Calculated properties

CoFeP (space group Pnma) / DFT-PBE / magnetic moment 0.68 μB per atom
ordered SnS0.5Se0.5 (space group Pmn21), at 6 GPa / DFT (LDA) / volume 21.9 Å³ per atom
Al3Ga3As5Sb (space group P3m1), under biaxial strain of +2% in the (0001) plane / DFT-PBEsol / strain normal to the (0001) plane -0.976 %
HfSnS4 (space group Cmmm), +1.5% biaxial strain in the (001) plane, other dimensions held / WC / density of states within about 0.2 eV of the Fermi level 0.090 states/eV per atom
Ti4CP2 (space group P-62m) / DFT-PBE / density of states within about 0.4 eV of the Fermi level 0.649 states/eV per atom
Cs2CuCrF6 (space group I4/mmm) / PBE+U / volume 18.2 Å³ per atom
AlInMn4B4 (space group Cmmm), AFM, alternating (100) planes / AM05 / magnetic moment 0.00 μB per atom
argutite (GeO2), Pnnm before geometry optimization / DFT-PBEsol / volume 9.4 Å³ per atom; vs experiment: volume 9.26 Å³/atom (diffraction)
Al2PSb (space group R3m), at 2 GPa / DFT-PBEsol / lowest optical phonon at the zone centre (negative if imaginary) 64.42 cm⁻¹
Ca3PSb (space group Pmm2), under biaxial strain of -0.75% in the (010) plane / DFT-PBEsol (remark: without LO-TO splitting) / highest zone-center phonon 273 cm⁻¹
LaYO3 (space group P3m1) / DFT-r2SCAN / theoretical smallest direct gap 4.886 eV
GaSe, sheet, in-plane uniaxial ε = -3%, ⊥ shortest lattice translation / MACE-MPA-0 (machine-learned potential) / lowest optical phonon at the zone centre (negative if imaginary) 57.56 cm⁻¹
Rb2ZnNiCl6 (space group P-3m1) / rSCAN / magnetic moment 0.20 μB per atom
CdSeMoO6, sheet / DFT-PBEsol / ionization energy 8.47 eV
KO3Cl (space group Pnma), sheared by +6.75% between the [001] and [100] axes / DFT-r2SCAN / theoretical band gap 6.12 eV; vs experiment: unstrained KO3Cl (P21/m): band gap 8.0 eV (reflection and photoemission yield spectra)
Ta2ScYO8 (space group P2), ε_[010] = -1%, uniaxial / DFT-PBEsol / energy relative to the unstrained cell 0.420 meV/atom / uniaxial stress, positive in tension -0.884 GPa
ordered RuGe0.5Si0.5 (space group P4/mmm), under biaxial strain of -2% in the (110) plane / DFT-PBEsol / density of states within about 0.2 eV of the Fermi level 0.152 states/eV per atom / energy relative to the unstrained cell 14.10 meV/atom / mean in-plane stress, positive in tension -9.051 GPa
B2 ZnAu / DFT (LDA) / density of states within about 0.2 eV of the Fermi level 0.228 states/eV per atom / mean Fermi velocity 15.37 10⁵ m/s
Hf3Sn3N8 (space group P-6) / PET-OMAD-S (machine-learned potential) / shear modulus (Hill average) 14.20 GPa / Young's modulus (Hill average) 40.96 GPa / elastic constant C11 125.4 GPa / elastic constant C12 117.3 GPa / elastic constant C13 86.80 GPa / elastic constant C33 239.7 GPa
MnFePd3Ni3 (space group Amm2) / PET-OMat-S (machine-learned potential) / shear modulus (Hill average) 73.64 GPa / Young's modulus (Hill average) 191.2 GPa
ordered Si0.5Ge0.5 (space group P1), at 5 GPa / GFN1-xTB (tight binding) (remark: without LO-TO splitting) / highest zone-center phonon 420 cm⁻¹; vs experiment: Si0.5Ge0.5 (diamond-type random alloy, Fd-3m): highest zone-centre phonon 490 cm⁻¹ (film, 300 K, Raman scattering)
wurtzite GaP, ε_[0001] = -1.6%, uniaxial / HSE06@PBE / theoretical band gap 2.00 eV; vs experiment: GaP (P63mc): band gap 2.19 eV (nanostructure, film, 10 K, photoluminescence excitation)
NiRuSi4 (space group R-3m) / DFT-PBEsol / volume 13.9 Å³ per atom
Pt2Mg (space group Fd-3m) / PET-OMAD-S (machine-learned potential) / shear modulus (Hill average) 75.25 GPa / Young's modulus (Hill average) 197.0 GPa / elastic constant C11 238.0 GPa / elastic constant C12 138.8 GPa / elastic constant C44 99.46 GPa / Poisson's ratio (Hill average) 0.309
Sr2SiCO6 (space group R32), +1% biaxial strain in the (0001) plane / PET-OMat-S (machine-learned potential) (remark: without LO-TO splitting) / highest zone-center phonon 1342 cm⁻¹
CuScKO3 (space group Imm2) / DFT-PBEsol / formation energy -1.82 eV per atom
RuZrSr3O7 (space group I4mm) / DFT-PBEsol / spin polarisation near the Fermi level -23.01 % / largest spin moment on one atom 1.029 μB
Ge2In2STe4 (space group R3m) / vdW-DF-C09 / density of states within about 0.2 eV of the Fermi level 0.285 states/eV per atom
ordered Pt2Ge0.5Sn0.5 (space group P-6m2) / DFT-PBEsol / formation energy -0.26 eV per atom
TaScO4 (space group P-4m2) / DFT (LDA) / lattice constant a 3.462 Å / lattice constant c 5.078 Å / density 7.908 g/cm³ / mean distance to the nearest neighbour 2.008 Å / shortest distance from Sc to its first shell of neighbours 2.042 Å / longest distance from Sc to its first shell of neighbours 2.042 Å
Al3Cu (space group Pm-3m) / DFT (LDA) / volume 14.4 Å³ per atom
Ca2SiCO6 (space group R32) / SevenNet-l3i5 (machine-learned potential) / lowest optical phonon at the zone centre (negative if imaginary) 120.2 cm⁻¹